Simulation summary

With PBEsol, we obtain for rhombohedral LaYCF (space group No. 160) a lattice constant a of 3.603 Å, a lattice constant c of 18.37 Å, a density of 6.242 g/cm³ and a mean distance to the nearest neighbour of 2.492 Å.
Calculations on TaNb3Se8 (space group P3m1) with PBE+D3(BJ) yield a lattice constant a of 3.421 Å, a lattice constant c of 24.52 Å, a density of 7.292 g/cm³ and a mean distance to the nearest neighbour of 2.591 Å.
Calculations on TiSi (space group Cmmm) with PBE yield a lattice constant a of 3.642 Å, a lattice constant b of 4.227 Å, a lattice constant c of 3.802 Å, a density of 4.309 g/cm³, a mean distance to the nearest neighbour of 2.632 Å and a shortest distance from Ti to its first shell of neighbours of 2.632 Å. In experiments on TiSi (Pnma), the density is 4.21 g/cm³ (X-ray).
With PBEsol, we obtain for rocksalt lanthanum monoantimonide a lattice constant a of 6.452 Å, a density of 6.447 g/cm³ and a mean distance to the nearest neighbour of 3.226 Å. As measured, it has a = 6.49 Å (rock salt).
Calculations on rhombohedral ordered GeS0.5Se0.5 (space group No. 166) (under 1 GPa pressure) with PBEsol yield a lattice constant a of 3.838 Å, a lattice constant c of 18.77 Å, a density of 5.332 g/cm³, a mean distance to the nearest neighbour of 2.693 Å, a shortest distance from Se to its first shell of neighbours of 2.753 Å and a longest distance from Se to its first shell of neighbours of 2.753 Å.
With r2SCAN, we obtain for monoclinic Hg3ZnS2Se2 (space group No. 8) (remark: doubtful) a lattice constant a of 15.50 Å.
With PBEsol, we obtain for trigonal Hf2ZrMoN4 (space group No. 156) a lattice constant a of 3.040 Å, a lattice constant c of 11.39 Å, a density of 10.93 g/cm³, a mean distance to the nearest neighbour of 2.239 Å, a shortest distance from Mo to its first shell of neighbours of 2.204 Å and a longest distance from Mo to its first shell of neighbours of 2.248 Å.
With r2SCAN, we obtain for orthorhombic BaPbHfZrO6 (space group No. 47) (+2% [010] uniaxial strain) a lattice constant a of 4.156 Å, a lattice constant b of 6.012 Å, a lattice constant c of 5.853 Å, a density of 8.066 g/cm³, a mean distance to the nearest neighbour of 2.252 Å and a shortest distance from Pb to its first shell of neighbours of 2.926 Å.
With PBE+U, we obtain for rhombohedral lead nickel vanadate (PbNi2V2O8) (space group No. 148) a lattice constant a of 5.060 Å and a lattice constant c of 22.08 Å.
Calculations on trigonal ordered NbS1.25Se0.75 (space group No. 156) ((0001)-plane biaxial strain: +3%) with r2SCAN+D3(BJ) yield a lattice constant a of 3.478 Å, a lattice constant c of 24.57 Å, a density of 4.960 g/cm³, a mean distance to the nearest neighbour of 2.538 Å, a shortest distance from Nb to its first shell of neighbours of 2.487 Å and a longest distance from Nb to its first shell of neighbours of 2.623 Å.
With PBE, we obtain for wurtzite zinc(II) selenide (space group No. 186) ((0001)-plane biaxial strain: -3%) a lattice constant a of 3.927 Å, a lattice constant c of 6.772 Å, a density of 5.301 g/cm³, a mean distance to the nearest neighbour of 2.443 Å, a shortest distance from Zn to its first shell of neighbours of 2.443 Å and a longest distance from Zn to its first shell of neighbours of 2.476 Å. As measured, unstrained ZnSe (wurtzite, P63mc) has a = 3.98, c = 6.53 Å and a density of 5.26 g/cm³ (300 K).
Calculations on monoclinic WPtSe4 (space group No. 10) with rVV10 yield a lattice constant a of 5.648 Å, a lattice constant b of 3.613 Å, a lattice constant c of 6.647 Å, a density of 8.511 g/cm³, a mean distance to the nearest neighbour of 2.573 Å and a β of the conventional cell of 91.72 °.
Calculations on monoclinic InGaAl4N6 (space group No. 8) ((100)-plane biaxial strain: -1.6%) with PBEsol yield a lattice constant a of 11.84 Å, a lattice constant b of 3.134 Å, a lattice constant c of 7.442 Å, a density of 4.677 g/cm³, a mean distance to the nearest neighbour of 1.904 Å and a shortest distance from In to its first shell of neighbours of 2.086 Å.
Calculations on monoclinic Mg2GaAl3O8 (space group No. 12) ((100)-plane biaxial strain: -1.6%) with PBE yield a lattice constant a of 10.05 Å, a lattice constant b of 5.665 Å, a lattice constant c of 5.749 Å, a density of 4.030 g/cm³, a mean distance to the nearest neighbour of 1.858 Å and a shortest distance from Ga to its first shell of neighbours of 1.980 Å.
With PBE, we obtain for rhombohedral sodium hexafluoroarsenate(V) (remark: doubtful) a lattice constant a of 7.639 Å, a lattice constant c of 6.623 Å and a mean distance from the Na site to its 12 nearest neighbours of 2.830 Å. Measurements on it find a = 5.336, c = 13.979 Å (powder XRD).
Calculations on monoclinic BaB2S4 (space group No. 9) ((100)-plane biaxial strain: +1.2%) with PBEsol yield a lattice constant a of 6.551 Å, a lattice constant b of 15.79 Å, a lattice constant c of 6.071 Å, a density of 3.251 g/cm³, a mean distance to the nearest neighbour of 2.034 Å and a shortest distance from Ba to its first shell of neighbours of 3.200 Å. In experiments on BaB2S4 (Cc), a = 6.646, b = 15.7, c = 6.031 Å (diffraction structure determination, on the paper's own axes).
Calculations on monoclinic PtPdNi2Si4 (space group No. 6) with PBE yield a lattice constant a of 5.411 Å, a lattice constant b of 3.473 Å, a lattice constant c of 5.874 Å, a density of 7.991 g/cm³, a mean distance to the nearest neighbour of 2.362 Å and a β of the conventional cell of 90.04 °.
Calculations on MgO (space group Fm-3m) with PBEsol yield a lattice constant a of 4.216 Å, a density of 3.571 g/cm³, a mean distance to the nearest neighbour of 2.108 Å and a shortest distance from Mg to another atom of 2.108 Å. Measurements on it find a = 4.211 Å (periclase, powder, from sulfate calcined at 1200-1500 C, 30 nm crystallites) and a density of 3583 kg/m³, or 3.583 g/cm³ (periclase).
Calculations on NaVSiO4 (space group Cmcm) with PBE+U yield a lattice constant a of 5.435 Å, a lattice constant b of 8.558 Å and a lattice constant c of 6.699 Å.
Calculations on PbCuO2 (space group P4/nmm) with rev-vdW-DF2 yield a lattice constant a of 3.862 Å, a lattice constant c of 8.535 Å, a density of 7.898 g/cm³, a mean distance to the nearest neighbour of 2.055 Å, a shortest distance from Pb to its first shell of neighbours of 2.320 Å and a longest distance from Pb to its first shell of neighbours of 2.320 Å.
With PBE, we obtain for β-cristobalite silicon dioxide (space group No. 122) ((001)-plane biaxial strain: +0.5%) a lattice constant a of 5.067 Å, a lattice constant c of 7.368 Å, a density of 2.110 g/cm³, a mean distance to the nearest neighbour of 1.626 Å, a shortest distance from Si to its first shell of neighbours of 1.626 Å and a longest distance from Si to its first shell of neighbours of 1.626 Å. As measured, unstrained SiO2 (phase not stated) has a density of 2.66 g/cm³ (298 K). As measured, unstrained SiO2 (β-cristobalite, I-42d) has a = 5.07, c = 7.17 Å.
Calculations on trigonal ordered Hg0.5Zn0.5S (space group No. 156) ((0001)-plane biaxial strain: -1.6%) with LDA yield a lattice constant a of 3.848 Å, a lattice constant c of 26.41 Å, a density of 6.472 g/cm³, a mean distance to the nearest neighbour of 2.348 Å, a shortest distance from Hg to its first shell of neighbours of 2.454 Å and a longest distance from Hg to its first shell of neighbours of 2.498 Å.
Calculations on tetragonal SmCo2Ge2 (space group No. 139) ((001)-plane biaxial strain: -1.6%) with PBEsol yield a lattice constant a of 3.871 Å, a lattice constant c of 10.43 Å, a density of 8.787 g/cm³, a mean distance to the nearest neighbour of 2.451 Å, a shortest distance from Co to its first shell of neighbours of 2.298 Å and a longest distance from Co to its first shell of neighbours of 2.298 Å. In the lab, unstrained SmCo2Ge2 (I4/mmm) shows a = 4.008, c = 10.14 Å (single crystal, 295 K, single-crystal X-ray diffraction).
With PBE, we obtain for LiFeP2O7 (space group P21) (-2% uniaxial strain along [001]) (remark: not the ground state) a lattice constant a of 4.945 Å, a lattice constant b of 8.302 Å, a lattice constant c of 6.902 Å, a density of 2.921 g/cm³, a mean distance to the nearest neighbour of 1.612 Å and a shortest distance from P to its first shell of neighbours of 1.520 Å. As measured, LiFeP2O7 (P21) has a = 4.809, b = 8.057, c = 6.928 Å (neutron powder diffraction, on the paper's own axes).